Simulation summary

trimolybdenum phosphide (space group I$\bar{4}$2m) was studied in DFT (r2SCAN), where its r.m.s. velocity on the Fermi surface equals 2.27 10⁵ m/s.
CsRbTe (space group P4/nmm) was studied in r²SCAN+rVV10, where its magnetization M equals 0.00 μB/atom.
ordered Ba$_{0.5}$Sr$_{0.5}$O (space group P6$_{3}$/mmc) (temperature: 300, carriers: holes, doping: 19) was studied in DFT (r2SCAN), where its AMSET input longitudinal modulus equals 139 GPa.
Within r²SCAN+rVV10, zinc hydroxyfluoride (space group R3m) is found to have a magnetization M of 0.00 μB/atom.
Within derived from a calculation of effective masses (r²SCAN on HSE06+D3's structure, without spin-orbit coupling), SnSe (space group Pnma) is found to have an avg. in-plane m$_{h}$* from r2SCAN of 0.12 m0.
Experimentally, K2Se3 (Cmc21) has a volume of 30.89 Å³/atom (diffraction). Within DFT (r2SCAN), potassium triselenide (space group Cmc2$_{1}$) is found to have a cell volume per atom of 31.0 Å3/atom.
Al$_{4}$Ga$_{2}$O$_{9}$ (space group P$\bar{3}$c1) (temperature: 300, bands: hse06, carriers: holes, doping: 19) was studied in strained cells' stresses (r²SCAN), where its AMSET input longitudinal modulus equals 437 GPa.
AlNaTe$_{2}$ (space group Pna2$_{1}$) was studied in r²SCAN+rVV10, where its calculated E$_{g}$ equals 2.76 eV.
Within DFT (PBEsol), SrZnSi (space group P63/mmc) is found to have a line resistivity at 8 nm linewidth and 300 K (square cross-section) of 78.1 μΩ·cm.
Experiment gives Ca2SiO4 (P21/c) a refractive index of 1.715 (β (larnite), at 589 nm) and a size of the birefringence of 0.016 (β). larnite (dicalcium silicate) was studied in r²SCAN, of the electrons alone, at long wavelengths, where its refraction index equals 1.760 and its optical anisotropy Δn equals 0.027.
Within r²SCAN+rVV10, I$_{2}$Mg$_{2}$Te (space group R$\bar{3}$m) is found to have a calculated minimum direct band gap of 2.91 eV.
Within DFT (r2SCAN), O$_{6}$PmSbTi (space group P312) is found to have a cell volume per atom of 13.1 Å3/atom.
When RbBF4 (Pnma) is measured, the volume is 15.61 Å³/atom (diffraction). Within DFT (r2SCAN), RbBF4 (space group I41/amd) is found to have a cell volume per atom of 14.8 Å3/atom.
GeLiPdRu (space group Pnma) was studied in DFT (r2SCAN), where its heat of formation equals -0.44 eV per atom.
Ruddlesden-Popper strontium orthotitanate (space group I4/mmm) was studied in DFT (r2SCAN) (remark: or more), where its electron effective mass in the heaviest direction equals 50 m0.
In$_{3}$SnTe$_{7}$Y$_{3}$ (space group R3) was studied in DFT (r2SCAN), where its cell volume per atom equals 33.7 Å3/atom.
metaboric acid (space group Cc) was studied in r²SCAN+D4, where its magnetization M equals 0.00 μB/atom.
Tl2SnAs2S6 (space group P-3) was studied in rev-vdW-DF2, where its magnetization M equals 0.00 μB/atom.
lanthanum diarsenide (space group P1) was studied in DD-r²SCANH with spin-orbit coupling, where its offset of the lowest direct gap above the band gap computed with DD-r²SCANH equals 0.14 eV.
BrClGe (space group Pc) was studied in hybrid DFT (HSE06), where its calculated E$_{g}$ equals 3.02 eV.
Within r²SCAN+rVV10, KTlCl (space group Cmcm) is found to have a minimum principal-axis plasma energy ħω_p,min of 0.01 eV, a flat-surface absorptance averaged over the solar spectrum of 44 %, a −ε$_{1}$/ε$_{2}$ at 633 nm of 0.96 and a reflectance R at λ = 633 nm of 59 %.
Within r²SCAN+rVV10, Ba$_{2}$MnS$_{3}$ (space group Pnma) is found to have a magnetization M of 0.00 μB/atom.
Measurements on NbC (Fm-3m) find an electron–phonon coupling constant of 0.7 (NaCl type, by McMillan's formula, derived from measured Tc and Debye temperature). Within linear response in PBEsol, rock-salt niobium carbide is found to have an electron-phonon coupling constant of 0.79.
Within PBEsol with the coupling to phonons, AlCo$_{2}$Si$_{3}$ (space group P$\bar{4}$m2) is found to have a Sommerfeld coefficient of 10.61 mJ/(mol K²).
In the lab, MgCuAs (P4/nmm) shows a volume of 16.31 Å³/atom (diffraction). Within DFT (r2SCAN), MgCuAs (space group F-43m) is found to have a cell volume per atom of 16.9 Å3/atom.
Hg$_{2}$IInSe$_{3}$ (space group C2/m) was studied in r²SCAN+rVV10, where its heat of formation equals -0.36 eV per atom.
Within DFT-LDA, PtZr$_{3}$ (space group Pm$\bar{3}$n) is found to have a magnetization M of 0.00 μB/atom.
Within DFT (r2SCAN), La$_{4}$ThY (space group P6$_{3}$/mmc) is found to have a theoretical density of 6.82 g/cc, a signed distance to the hull of all other phases (positive above) of 26 meV per atom, a cohesive energy of the solid of 4.27 eV per atom and a D(E$_{F}$) of 1.57 per eV per atom.
Within r²SCAN, of the electrons alone, at long wavelengths, Li$_{2}$P$_{2}$Ti (space group I$\bar{4}$2d) is found to have an optical anisotropy Δn of 0.185 and a refraction index of 3.177.
Within r²SCAN, from the optical spectrum, BaPtSr (space group Pnma) is found to have a conduction-electron plasma energy of 1.77 eV.
Within DFT (PBEsol), Li$_{4}$Si$_{3}$Zn$_{5}$ (space group P$\bar{6}$m2) is found to have a theoretical density of 4.18 g/cc and a D(E$_{F}$) of 0.23 per eV per atom.
Within r²SCAN+D4, matlockite-type bismuth oxyiodide is found to have a smallest energy separation to the next band among states near the valence band maximum of 0.00 eV, a smallest principal effective mass of holes of 0.51 m0, a largest principal effective mass of holes of 10.53 m0, an energy separation to the next band at the valence band maximum of 0.13 eV and a hole effective mass averaged in the layer plane of 0.51 m0.